DFT results

Compound & Symmetry & Case & Functional & Result & experimental value \\
\hline
Co$_5$CuGa$_4$ & P4/mmm, #123 & (110) surface plane, d$_{slab}$ = 6.0 Å & HSE06 & theoretical band gap 0.00 eV & - \\
GdSi & Pnma, #62 & - & HSE06 & net magnetic moment 3.69 μB/atom & saturation moment per atom = 3.65 μB (single crystal, in a saturating field, 4.2 K, pulsed-field magnetization up to 40 T) \\